DFT-r2SCAN run on lithium hafnium aluminum carbide LiHf3AlC4 (R3m) finished: heat of formation = -0.7 eV atom⁻¹
r²SCAN+rVV10 run on Ni2Rh2Ir intermetallic (C2/m) finished: heat of formation = 0.0 eV atom⁻¹
DFT-r2SCAN run on Sc2B2S (P-6m2) finished: heat of formation = -1.3 eV atom⁻¹
r²SCAN+rVV10 run on CaSbS2F (Pca2_1), non-spin-polarized finished: heat of formation = -1.9 eV atom⁻¹
DFT-HSE06 run on Hf3O3N2 (R-3m) finished: heat of formation = -2.6 eV atom⁻¹
r²SCAN+rVV10 run on bismuth indium selenide BiInSe (Pnma) finished: heat of formation = -0.5 eV atom⁻¹
DFT-r2SCAN run on Mg2AgB2 (R-3m) finished: heat of formation = -0.1 eV atom⁻¹
rev-vdW-DF2 run on Bi3PTe2Br2 (R3m) finished: heat of formation = -0.3 eV atom⁻¹
r²SCAN+rVV10 run on rhenium trioxide fluoride (P2/c) finished: heat of formation = -1.9 eV atom⁻¹
DFT-r2SCAN run on magnesium germanium nitride (Pca2_1) finished: heat of formation = -0.7 eV atom⁻¹
DFT-PBEsol run on PdBi2 intermetallic (Fm-3m) finished: heat of formation = -0.3 eV atom⁻¹
DFT-PBEsol run on Nb2CuC (P63/mmc) finished: heat of formation = -0.2 eV atom⁻¹
HSE06+D3 run on chromium disulfide (P6_3/mmc), non-spin-polarized finished: heat of formation = -0.4 eV atom⁻¹
DFT-HSE06 run on CdInPS (P3m1) finished: heat of formation = -0.5 eV atom⁻¹
DFT-r2SCAN run on lanthanum yttrium gallium oxide LaYGa2O6 (R3) finished: heat of formation = -2.9 eV atom⁻¹
DFT-r2SCAN run on SnMoO4 (P21/c) finished: heat of formation = -2.0 eV atom⁻¹
DFT-r2SCAN run on yttrium oxyfluoride (C2/c) finished: heat of formation = -4.2 eV atom⁻¹ [experiment: YOF (R-3m): formation enthalpy = -1235 kJ/mol (powder, 298 K, oxide melt drop solution calorimetry)]
vdW-DF3-opt2 run on Ti2Nb2C3Br2 (P-3m1) finished: heat of formation = -0.9 eV atom⁻¹
r²SCAN+U run on lead manganese oxide Pb2MnO4 (P-42_1c) finished: heat of formation = -1.6 eV atom⁻¹
DFT-r2SCAN run on ordered Hf0.5Ti0.5Nb (F-43m) finished: heat of formation = 0.1 eV atom⁻¹
DFT-r2SCAN run on ScIr(BO3)2 (R-3) finished: heat of formation = -2.4 eV atom⁻¹
DFT-PBEsol run on magnesium tantalum nitride Mg5TaN4 (P2/c) finished: heat of formation = -0.9 eV atom⁻¹
DFT-r2SCAN run on Y2AsSe (R-3m) finished: heat of formation = -2.0 eV atom⁻¹
DFT-PBEsol run on MgCu4As2 (P42/mnm) finished: heat of formation = -0.1 eV atom⁻¹
DFT-r2SCAN run on Ti2Fe2Ir2ZnSi (P-4m2) finished: heat of formation = -0.6 eV atom⁻¹
DFT-HSE06 run on Hf7Zr8GeO32 (I-42m) finished: heat of formation = -3.5 eV atom⁻¹
DFT-r2SCAN run on hafnium titanium tin oxide HfTiSnO6 (Pna2_1) finished: heat of formation = -3.0 eV atom⁻¹
r²SCAN+rVV10 run on arsenic dioxide (Pnma) finished: heat of formation = -1.3 eV atom⁻¹ [experiment: As2O4 (phase not stated): formation enthalpy = -189.7 kcal/mol (298 K)]
DFT-r2SCAN run on Be2GeN2 (Cmc2_1) finished: heat of formation = -0.7 eV atom⁻¹
r²SCAN+rVV10 run on orthorhombic silver aluminum oxide finished: heat of formation = -2.1 eV atom⁻¹
DFT-r2SCAN run on indium monosulfide (C2/c) finished: heat of formation = -0.6 eV atom⁻¹ [experiment: InS (Pnnm): formation enthalpy = -133.9 kJ/mol (298 K)]
r²SCAN+rVV10 run on Al2Mo3N6 (P63/mcm) finished: heat of formation = -1.0 eV atom⁻¹